Hf₅BN₄ (I4/m, tetragonal), N-site C, 1 in 12 by r2SCAN+D3(BJ) → electronic density of states near the Fermi level (within about 0.4 eV) 0.219 states/eV per atom
chalcopyrite CdSiSb₂ by HSE12 → me* 0.06 m0
Sc₂C (discandium carbide) (R3̄m, rhombohedral), (112̄0) facet, 13.2 Å film by HSE06 → work function 2.84 eV
Ru-Cu-Al compound RuCuAl₃ (I4mm, tetragonal), (110) facet, 6.6 Å film by PBEsol → work function 4.62 eV
Ti5Al2CN2 (R-3m), Bi substituting for Ti (next to 6 N), 1 in 20 by vdW-DF2 (remark: doubtful: it includes the strain energy of another functional's geometry) → substitution energy E_sub 9.32 eV
zirconium platinum germanide (Zr₂PtGe) (P2₁/m, monoclinic) by MS0 → electronic density of states near the Fermi level (within about 0.2 eV) 0.692 states/eV per atom
Zr8Rh (I4/mmm) by PBEsol → electronic density of states near the Fermi level (within about 0.4 eV) 1.380 states/eV per atom
MgCd5S6 (P3m1), neutral Cd vacancy (site 5 of 5), 48-atom cell by r2SCAN → average nearest-neighbor outward relaxation at the defect site -0.083 Å, largest displacement magnitude among host-lattice atoms 0.186 Å
MgCdS2 (P-4m2), Zn substituting for Mg, 1 in 8 by DSH → calculated widest band gap in the vicinity of the Fermi level 3.799 eV, calculated HOMO-LUMO gap 3.799 eV
arsenopyrite-type iridium dinitride, (001) facet, 9.3 Å film by HSE06 (remark: doubtful: the k-mesh, or the interpolation on it, may be too coarse) → work function 5.60 eV
calcium platinum aluminum germanide (Ca₂Pt₃AlGe₄) (P4̄m2, tetragonal), neutral missing Pt atom (5-fold site), 30-atom cell, from the pure elements by r2SCAN+SOC (remark: doubtful: it includes the strain energy of another functional's geometry) → energy of formation 1.87 eV
magnesium vanadium oxide (Mg₃VO₄) (Cmmm, orthorhombic), Mg-site Li (site 1 of 2), 1 in 12 by r2SCAN+D3(BJ) (remark: doubtful) → total spin moment per cell 0.481 Bohr magnetons, largest single-site spin moment (m_max) 2.267 Bohr magnetons
Mn-Co-Al compound Mn₂CoAl (F4̄3m, cubic), Mn-site Zn (next to 4 Co and 4 Mn), 1 in 16 by r2SCAN+rVV10 → substitution energy E_sub 0.07 eV
V-Rh compound V₃Rh₅ (Amm2, orthorhombic), neutral missing Rh atom (site 1 of 3), 32-atom cell by PBEsol → electronic density of states near the Fermi level (within about 0.4 eV) 1.082 states/eV per atom, spin polarization near the Fermi level 0.82 %, total spin moment per cell 1.45 Bohr magnetons, largest single-site spin moment (m_max) 0.347 Bohr magnetons
Ti-Co-Al compound Ti₂CoAl (R3m, rhombohedral), (112̄0) facet, 4.3 Å film by PBEsol → mean nearest-neighbour distance 2.401 Å, film thickness (nucleus to nucleus) 2.963 Å, closest atom–atom distance 2.238 Å
Zr-V-Cu compound Zr₂VCu₃ (R3̄m, rhombohedral) by WC → calculated energy gap 0.00 eV
MoSeTe, 2D slab by LDA → calculated widest band gap in the vicinity of the Fermi level 1.242 eV, calculated HOMO-LUMO gap 1.242 eV
CaH₂F₄ (Fddd, orthorhombic), (010) facet, 10.1 Å film by LDA → calculated minimum direct energy gap 6.984 eV
Nb-Pt compound Nb₄Pt (Fmmm, orthorhombic) by r2SCAN+SOC (remark: doubtful: it includes the strain energy of another functional's geometry) → formation enthalpy -0.24 eV per atom
Nb₆WCN₆ (Cm, monoclinic) by HISS → electronic density of states near the Fermi level (within about 0.4 eV) 0.040 states/eV per atom
CsCl-type nickel monoaluminide by PET-OMat-S (machine-learned potential) → V/N 12.0 Å³/atom; vs measured: volume = 11.96 Å³/atom (diffraction)
titanium tantalum molybdenum carbide (Ti₄Ta₃MoC₆) (P1, triclinic) by HISS+SOC (remark: doubtful: it includes the strain energy of another functional's geometry) → E_mix (ref. Ti₂Ta₂C₃ and Ti₂Mo₂C₃, both C2/m) 3.626 meV atom⁻¹
niobium titanium carbide (Nb₅TiC₆) (C2/m, monoclinic), neutral missing Nb atom (site 3 of 3), 36-atom cell by r2SCAN+SOC → electronic density of states near the Fermi level (within about 0.4 eV) 0.286 states/eV per atom
ordered Y₂PTe₀.₇₅Se₀.₂₅ (Imm2, orthorhombic) by r2SCAN → density 5.297 g/cc, mean nearest-neighbour distance 2.862 Å, lattice constant a 4.089 Å, b-axis lattice constant 28.09 Å, c-axis lattice parameter 7.080 Å, average distance d_avg from Te to the 6 nearest atoms 3.128 Å
strontium magnesium fluoride (SrMg₂F₆) (P3̄1m, trigonal), (112̄0) facet, 10.5 Å film by GAM → calculated minimum direct energy gap 6.105 eV
Ti-Pt-Cu-Al compound TiPt₂CuAl₂ (P2/m, monoclinic), Pt-site Ag (12-fold site), 1 in 12 by r2SCAN → electronic density of states near the Fermi level (within about 0.4 eV) 0.429 states/eV per atom
silver tin selenide (Ag₂SnSe₃) (Cmc2₁, orthorhombic) by PBEsol → G_Hill 12.61 GPa, polycrystalline Young's modulus (Hill) 34.97 GPa, ν (Hill average) 0.387, longitudinal acoustic velocity (polycrystalline average) 3.416 km/s, vt (polycrystal) 1.466 km/s, θD from elastic constants 164.5 K
V-Mo-Au compound V₂MoAu, (100)-oriented slab, about 9 Å thick (on the ordered crystal's own axes) by PBEsol (remark: doubtful: the cells may be in different spin or electronic states, so their differences needn't come from the stated change) → mean nearest-neighbour distance 2.537 Å, thickness between the outermost atoms 8.026 Å
Fe-Co-Ni compound FeCo₃Ni₂ (P3m1, trigonal) by PBEsol → vt (polycrystal) 3.143 km/s, θD from elastic constants 478.0 K
barium strontium aluminum oxide (BaSr₂AlO) (P4/mmm, tetragonal) by r2SCAN → electronic density of states near the Fermi level (within about 0.4 eV) 0.671 states/eV per atom
ordered W₀.₅Mo₀.₅S₁.₅Se₀.₅ (Cm, monoclinic) by rVV10 → V/N 19.2 Å³/atom
potassium indium chloride (KInCl₃) (R3, rhombohedral), Cl-site Br (site 2 of 2), 16.7% Br by PBE0 → calculated widest band gap in the vicinity of the Fermi level 3.765 eV, calculated HOMO-LUMO gap 3.765 eV